DFT results

HSE06+D3(BJ) run on NaCuO (I4/mmm), -3.6% biaxial strain in the (001) plane finished: computed smallest direct gap = 2.836 eV
GW (G₀W₀@PBE) run on Mg₃ZnO₄ (Cmmm) finished: computed smallest direct gap = 5.693 eV
SCAN run on ZrTiO4 (P-4m2) finished: computed smallest direct gap = 3.010 eV; vs measured: ZrTiO4 (alloy, Pbcn): band gap 3.65 eV (diffuse reflectance at room temperature)
HSEsol run on lanthanum scandate (LaScO₃) (P3m1), on the lattice of LaLuO3 finished: computed smallest direct gap = 5.105 eV; vs measured: unstrained LaScO3 (Pnma): band gap 6.0 eV (onset of optical conductivity)
PBEsol run on sodium silicide (NaSi) (C2/c), +0.8% biaxial strain in the (001) plane finished: computed smallest direct gap = 1.220 eV
PBE run on CdScInO₄ (R3m), +3% uniaxial strain along [0001] finished: computed smallest direct gap = 1.155 eV
HSE06@PBE run on MgCd₄Zn₃O₈ (Pm) finished: computed smallest direct gap = 1.796 eV
HSE06 run on tetragonal bismuth titanate, started as Fmmm finished: computed smallest direct gap = 3.449 eV, energy relative to the I4/mmm structure = 0.00 meV/atom
HSE06@PBE run on SrCaF₄ (R3̄m) finished: computed smallest direct gap = 9.346 eV
HSE06@PBE run on ε-gallium selenide, +2.4% uniaxial strain along [11-20], other dimensions held finished: computed smallest direct gap = 1.263 eV; vs measured: unstrained GaSe (2H epsilon layered hexagonal, P-6m2): smallest direct gap 2.02 eV (300 K, optical absorption)
r2SCAN run on GeSiO₄ (F4̄3m), on the lattice of SnSiO4 finished: computed smallest direct gap = 2.905 eV
PBE run on GaAl3B2P6 (Cm), -3% biaxial strain in the (100) plane finished: computed smallest direct gap = 0.594 eV